Computed values

r2SCAN+rVV10 with independent particles and HSE06's gap run on ZnSnSb2 (I-42d), on the r2SCAN+rVV10 structure finished: high-frequency relative permittivity = 15.4
LAK run on AlB2-type CrB2 (P6/mmm, No. 191) finished: ΔEf = -0.31 eV per atom; vs measured: formation enthalpy -31 kcal/mol, or -0.448 eV/atom (C32, hexagonal)
HSE run on AgPd(IO3)3 (P-1, No. 2), on the r2SCAN structure (remark: it relaxed far from the starting structure) finished: computed energy band gap = 3.31 eV
r2SCAN0 run on rock-salt SrO (Fm-3m) (remark: without LO-TO splitting) finished: highest-frequency Γ mode without LO–TO splitting = 224 cm^-1; vs measured: highest zone-centre phonon 224.2 cm⁻¹ (TO mode)
MACE-MPA-0 (a learned potential that was trained on PBE), at its own relaxed structure and not DFT's run on AlBr3 (P21/c, No. 14) finished: average volume per atom = 44.5 Å³ per atom; vs measured: volume 33.86 Å³/atom (diffraction)
r2SCAN+U run on Mn4Nb2O9 (P-3c1, No. 165) finished: μ_spin(Mn) = 4.20 μ_B; vs measured: ordered moment 5 μB (trigonal, for Mn, 4.2 K)
HSE run on trigonal Mg3Bi2 finished: modulus of elasticity in shear (isotropic) = 15.3 GPa, Young's modulus (isotropic average) = 40.8 GPa, effective isotropic Poisson ratio = 0.333, C11 = 68.0 GPa, C12 = 35.2 GPa, C13 = 21.3 GPa; vs measured: shear modulus 13.4 GPa (resonant ultrasound spectroscopy), Young's modulus 36 GPa (by resonant ultrasound spectroscopy)
BEEF-vdW run on GdB6 (Pm-3m, No. 221) finished: C33 = 459 GPa, C44 = 53.4 GPa, C66 = 53.4 GPa; vs measured: C44 42 GPa (single crystal, 200 K, ultrasonic)
MS2 run on monoclinic GaTe (C2/m, No. 12) finished: average volume per atom = 31.7 Å³ per atom; vs measured: volume 29.94 Å³/atom (diffraction)
GGA-PBE run on CdI2-type MgI2 finished: average volume per atom = 40.1 Å³ per atom; vs measured: volume 34.18 Å³/atom (150 K, diffraction)
BEEF-vdW, with its ensemble's spread run on LuSi (Cmcm, No. 63) finished: ΔEf = -0.75 eV per atom
HSEsol run on Cs2HfF6 (P-3m1) finished: computed smallest direct band-gap energy Eg,dir = 9.53 eV
SCAN run on antifluorite K2Se finished: ΔEf = -1.28 eV per atom; vs measured: formation enthalpy -373 kJ/mol (CaF2 structure (C1), 298 K)
RPBE run on MgCr2O4 (Fd-3m, No. 227) (remark: in its own antiferromagnetic order) finished: total magnetic moment per atom = 0.00 Bohr magnetons per atom
r2SCAN+D3 run on rock-salt VO (Fm-3m, No. 225) finished: ΔEf = -2.24 eV per atom; vs measured: formation enthalpy -432 kJ/mol (face-centred cubic, NaCl type, 298 K)
r²SCAN run on CaMgSi2O6 diopside, on the r2SCAN+rVV10 structure finished: high-frequency relative permittivity = 2.86
r²SCAN run on VAu2 (Cmcm, No. 63) finished: crystal cohesive energy = 4.01 eV per atom
revTPSS run on CrCl2 (Pnnm, No. 58) finished: μ_spin(Cr) = 3.33 μ_B; vs measured: ordered moment 3.68 μB (for Cr, 4.2 K)
r2SCAN+D3 run on franklinite (ZnFe2O4) finished: modulus of elasticity in shear (isotropic) = 70.5 GPa, Young's modulus (isotropic average) = 188 GPa, effective isotropic Poisson ratio = 0.332, C11 = 251 GPa, C12 = 154 GPa, C13 = 154 GPa; vs measured: shear modulus 62.5 GPa (single crystal, Hill average of ultrasonic elastic constants of Watanabe et al.), C11 250.5 GPa (ultrasonic phase comparison), C12 148.4 GPa (ultrasonic phase comparison)
HSEsol run on NaCl-type NdN (remark: 4f levels left out) finished: computed smallest direct band-gap energy Eg,dir = 0.55 eV
revPBE run on Dy2S3 (Pnma) finished: cell parameter a = 7.387 Å, unit-cell edge length b = 3.911 Å, c lattice constant = 15.313 Å; vs measured: a = 10.624, b = 3.866, c = 10.444 Å (X-ray diffraction, on the paper's own axes)
BLYP run on Tl2Cd2(SO4)3 (P213, No. 198) finished: cell parameter a = 10.746 Å; vs measured: a = 10.421 Å (295 K, diffraction)
HSE run on Ba2BiInSe5 (Cmc21, No. 36), on the r2SCAN+rVV10 structure finished: computed energy band gap = 1.78 eV; vs measured: band gap 1.4 eV
BLYP run on K2Mo2O7 (P-1, No. 2) finished: average volume per atom = 17.8 Å³ per atom; vs measured: volume 15.79 Å³/atom (diffraction)